Al4Pb (I4/m, No. 87); optB88-vdW (remark: without LO-TO splitting); ω_max(Γ): 242 cm-1
Ta2GaC MAX phase (P63/mmc); PBEsol; volume: 14.0 Å^3/atom
HgO (R3m), on the lattice of CdO; PBEsol; D(E) averaged from about 0.2 eV below to about 0.2 eV above EF: 0.114 states/eV per atom
MnIr3 (P4/mmm, No. 123), +1.5% biaxial strain in the (110) plane; MS1 (remark: not the ground state); net magnetization: 0.00 Bohr magnetons per atom
PtNiCuAl3 (P4mm, No. 99); r2SCAN+rVV10; D(E) averaged from about 0.2 eV below to about 0.2 eV above EF: 0.295 states/eV per atom
Zr3GeO8 (I-42m), -1% biaxial strain in the (110) plane; PET-MAD-S 1.6 (machine-learned potential); volume: 10.9 Å^3/atom; vs measured: unstrained Zr3GeO8 (I-42m): volume = 10.91 Å³/atom (diffraction)
Hf2CrIn (P4/mmm), +2.4% uniaxial strain along [100]; PBEsol; D(E) averaged from about 0.2 eV below to about 0.2 eV above EF: 0.704 states/eV per atom; average electron speed at the Fermi level: 3.210 10⁵ m/s; elastic strain energy: 3.942 meV per atom; tension-positive uniaxial stress: 2.782 GPa
ScAlSi (I41md); PBEsol (remark: without LO-TO splitting); ω_max(Γ): 523 cm-1